compound & space group & case & measured & functional & remark & volume [Å³/atom] \\
\hline
TaCr2Mn & F-43m & - & - & r2SCAN & - & 12.7 \\
ScTiZr6Cu4 & I4mm & - & - & PBEsol & - & 18.1 \\
Zr5Si & R32 & - & - & PET-OMat-S (machine-learned potential) & - & 21.4 \\
HfNiSi2 & P4/nmm & - & - & r²SCAN-L & - & 14.8 \\
Mg2Hf3Cu & P4/mmm & - & - & MACE-MPA-0 (machine-learned potential) & - & 20.3 \\
RbAgGaF5 & Pmmm & - & - & PET-MAD-S 1.6 (machine-learned potential) & - & 16.5 \\
NiSbO2 & C2221 & - & - & MACE-MPA-0 (machine-learned potential) & doubtful: it relaxed to a cell whose proportions differ from the given one's by over 8% & 16.0 \\
Sn4BN3 & Pm-3m & - & - & PBEsol & - & 13.8 \\
CdHfN2 & I41/amd & - & - & SG4 & - & 12.5 \\
WMoSiGe3 & Cm & - & - & LDA & - & 14.3 \\
RhSc3S6 & R-3 & - & - & r2SCAN & - & 19.8 \\
Sr2PtZnN & P4/mmm & - & - & PBEsol & - & 21.9 \\
YMn2Si2 & Fmmm & - & - & SevenNet-l3i5 (machine-learned potential) & - & 15.7 \\
ordered Sn0.25Si0.25Ge0.5 & P3m1 & - & - & r2SCAN & - & 24.9 \\
LuZr2N3 & P-3m1 & - & - & PET-OMat-S (machine-learned potential) & - & 12.5 \\
MnAlF5 & Immm & (100) in-plane biaxial strain of +1.6% & unstrained MnAlF5 (Cmcm): volume = 12.03 Å³/atom (diffraction) & HSE06 & - & 12.6 \\